{"compound": "Cd₃Hg₂S₄Te", "space_group": "Imm2", "system": "biaxial ε_∥ = +3%, (100) plane", "method": "HISS+SOC", "V/N [A^3/atom]": 27.7}
{"compound": "CsSbN", "space_group": "C2/m", "method": "PET-OMAD-S (machine-learned potential)", "V/N [A^3/atom]": 37.2}
{"compound": "HfGeO₄", "space_group": "I4₁/a", "method": "PET-MAD-S 1.6 (machine-learned potential)", "V/N [A^3/atom]": 10.3, "lab value": "volume 10.34 Å³/atom (diffraction)"}
{"compound": "YCuS₂", "space_group": "P-42₁m", "method": "optB88-vdW", "V/N [A^3/atom]": 20.6, "lab value": "YCuS2 (Pnma): volume 21.06 Å³/atom (diffraction)"}
{"compound": "Nb₂ZnC", "space_group": "P6₃/mmc", "method": "DFT (PBEsol)", "V/N [A^3/atom]": 14.2}
{"compound": "SC16 GaAs", "system": "uniaxial strain ε = +1% along [001]", "method": "Tersoff (force field)", "V/N [A^3/atom]": 20.6, "lab value": "unstrained GaAs (F-43m): volume 22.59 Å³/atom (diffraction)"}
{"compound": "Sn₅S₃Te₂", "space_group": "C2/m", "method": "DFT (PBEsol)", "V/N [A^3/atom]": 26.4}
{"compound": "NaAgPtF₆", "space_group": "P312", "method": "r2SCAN+rVV10", "V/N [A^3/atom]": 14.4}
{"compound": "Y₃Ag₂Al", "space_group": "P-3m1", "method": "PET-OMAD-S (machine-learned potential)", "V/N [A^3/atom]": 23.0}
{"compound": "CoPt₈", "space_group": "I4/mmm", "system": "at a pressure of 10 GPa", "method": "r2SCAN meta-GGA", "V/N [A^3/atom]": 14.4}
{"compound": "CaAl₂SnO₆", "space_group": "R3", "method": "r2SCAN meta-GGA", "V/N [A^3/atom]": 10.3}
{"compound": "CaCrMnP₂", "space_group": "I-4m2", "system": "biaxial ε_∥ = -3%, (100) plane", "method": "HSE06 hybrid DFT", "V/N [A^3/atom]": 16.7}
{"compound": "Sr₄ZnCuO₆", "space_group": "C2/m", "method": "SevenNet-l3i5 (machine-learned potential)", "V/N [A^3/atom]": 15.1}
{"compound": "LaAlTe₂", "space_group": "Pm", "system": "uniaxial strain ε = -2.4% along [001]", "method": "DFT-LDA", "V/N [A^3/atom]": 27.7}
{"compound": "4H-Ge", "system": "biaxial ε_∥ = +3.6%, (11-20) plane", "method": "DFT-LDA", "V/N [A^3/atom]": 23.5, "lab value": "unstrained Ge (Fd-3m): volume 22.64 Å³/atom (298 K, diffraction)"}
{"compound": "Ba₄N₃F", "space_group": "Pm-3m", "method": "r2SCAN meta-GGA", "V/N [A^3/atom]": 22.4}
{"compound": "Y₂S₃", "space_group": "Fddd", "method": "SOGGA11", "V/N [A^3/atom]": 26.9, "lab value": "Y2S3 (P21/m): volume 23.57 Å³/atom (293 K, diffraction)"}
{"compound": "Cs2AgAs", "space_group": "Cmcm", "system": "+1.5% biaxial strain in the (001) plane", "method": "PET-OMAD-S (machine-learned potential)", "V/N [A^3/atom]": 35.6}
{"compound": "CdAlPSe", "space_group": "R3m", "method": "r2SCAN+D3(BJ)", "V/N [A^3/atom]": 23.6}
{"compound": "CoPt₃", "space_group": "C2/m", "system": "biaxial ε_∥ = +1.2%, (001) plane", "method": "HSE06 hybrid DFT", "V/N [A^3/atom]": 14.9, "lab value": "unstrained CoPt3 (Pm-3m): volume 14.06 Å³/atom (diffraction)"}
{"compound": "AgICl₆", "space_group": "Fm-3m", "method": "r2SCAN meta-GGA", "V/N [A^3/atom]": 33.8}
{"compound": "SrCaMg₃Ga", "space_group": "R3m", "method": "r2SCAN meta-GGA", "V/N [A^3/atom]": 27.1}
{"compound": "In₂GaP₂Sb", "space_group": "P3m1", "method": "PBEsol+D3(BJ)", "V/N [A^3/atom]": 25.7}
{"compound": "Mg₃Sc₂Os", "space_group": "P4/mmm", "method": "DFT (PBEsol)", "V/N [A^3/atom]": 20.7}
{"compound": "Sc2FePd", "space_group": "P4/mmm", "method": "DFT (PBEsol)", "V/N [A^3/atom]": 15.8}
{"compound": "BaScZn₄", "space_group": "Pmmm", "method": "HSE06 hybrid DFT", "V/N [A^3/atom]": 22.1}
{"compound": "In₃GaP₂Sb₂", "space_group": "C2", "system": "biaxial ε_∥ = +2%, (100) plane", "method": "DFT (PBEsol)", "V/N [A^3/atom]": 28.6}
{"compound": "As4Se3Te3", "space_group": "Cm", "system": "-2% biaxial strain in the (100) plane", "method": "PET-OMAD-S+D3(BJ) (machine-learned potential)", "V/N [A^3/atom]": 23.0}
{"compound": "WMo2Pt", "space_group": "P42/mmc", "method": "MACE-MPA-0 (machine-learned potential)", "V/N [A^3/atom]": 15.7}
{"compound": "berndtite (SnS₂)", "space_group": "P-3m1", "method": "PET-OMat-S+D3(BJ) (machine-learned potential)", "V/N [A^3/atom]": 22.6}
{"compound": "Cs₂RbI₃", "space_group": "P-3m1", "method": "HSE06 hybrid DFT", "V/N [A^3/atom]": 56.9}
{"compound": "PdNiO₂", "space_group": "R-3m", "system": "biaxial ε_∥ = -1%, (0001) plane", "method": "DFT-LDA", "V/N [A^3/atom]": 10.0}